DFT results

HfSSe, neutral S vacancy in a sheet, periodic cell with 36 atoms by DFT (LDA) (remark: doubtful) => work function 5.0 eV
nickel monosilicide(0 0 1) (space group Pmmn), 4.7 Å slab by DFT-PBEsol => mean distance to the nearest neighbour 2.310 Å, distance between the film's outermost nuclei 3.103 Å, shortest distance between two atoms 2.310 Å
Si3Ge (space group P-4m2) by DFT-PBE => density 3.061 g/cm³, mean distance to the nearest neighbour 2.390 Å, mean distance from Si to its 4 nearest neighbours 2.393 Å, mean distance from Ge to its 4 nearest neighbours 2.420 Å
K2PbPCl(1 0 0) (space group Cmmm), 13.1 Å slab by DFT-r2SCAN => mean distance to the nearest neighbour 2.996 Å, distance between the film's outermost nuclei 11.94 Å, shortest distance between two atoms 2.592 Å
Mg2CdO3 (space group C2/m), P-for-O substitution (next to 2 Cd and 4 Mg), doped with 5.56% phosphorus by DFT-PBEsol => net spin moment of the cell 1 μB, largest spin moment on one atom 0.236 μB
SnSiGeO6 (space group P1), neutral O vacancy (site 1 of 6), periodic cell with 27 atoms by HSE06@PBE => theoretical widest gap near the Fermi level 4.342 eV, theoretical gap between filled and empty levels 4.342 eV
Pt2SSe3 (space group P2/m), 2D form, number of layers: 1 by PBE+D3(BJ) => mean distance to the nearest neighbour 2.458 Å, height between the outermost atoms 7.574 Å, lattice constant a 3.682 Å, lattice constant b 6.380 Å
Ti3Pb (space group P63/mmc) by DFT-r2SCAN => lattice constant a 5.956 Å, lattice constant c 4.801 Å, density 7.899 g/cm³, mean distance to the nearest neighbour 2.914 Å, shortest distance between two atoms 2.893 Å
Hf2Ta3NbC6 (space group P2/m), Mo-for-Ta substitution (site 1 of 2), 1/6 substitution by DFT (LDA) => density of states within about 0.4 eV of the Fermi level 0.321 states/eV per atom
Sn2CdZnO4 (space group P4/mmm) by MACE-MPA-0 (machine-learned potential) => shear modulus (Hill average) 18.87 GPa, Young's modulus (Hill average) 53.35 GPa, elastic constant C11 133.3 GPa, elastic constant C12 84.05 GPa, elastic constant C13 89.05 GPa, elastic constant C33 133.4 GPa
Pb3SSeTe(1 1 0) (space group I4mm), 9.3 Å slab by DFT-PBE => ionization potential 4.4 eV
In2GaSb3 (space group P3m1), neutral In vacancy (site 1 of 2), periodic cell with 24 atoms by RPBE (remark: doubtful) => density of states within about 0.4 eV of the Fermi level 0.338 states/eV per atom
InSb2Ga6Al3P12 (space group C2) by PET-OMAD-S (machine-learned potential) => shear modulus (Hill average) 27.48 GPa, Young's modulus (Hill average) 72.04 GPa, highest zone-centre vibration of the computed cell 469.4 cm⁻¹, Poisson's ratio (Hill average) 0.311, longitudinal speed of sound in a polycrystal 5.032 km/s, transverse speed of sound in a polycrystal 2.636 km/s
wurtzite InN (space group P63mc), (10-10) surface, 12.3 Å film by DFT-PBEsol => ionization potential 5.2 eV
NiFe(1 0 0) (space group C2/m), 16.2 Å slab by DFT-PBE (remark: doubtful: it includes the strain energy of another functional's geometry) => surface energy 1.9 J/m²
3R-tungsten disulphide (space group R3m), 2D form, 3-layer slab by rev-vdW-DF2 (remark: doubtful) => ionization potential 5.3 eV [experimental value: WS2 (R3m): ionisation energy = 5.74 eV (film, 1 layer)]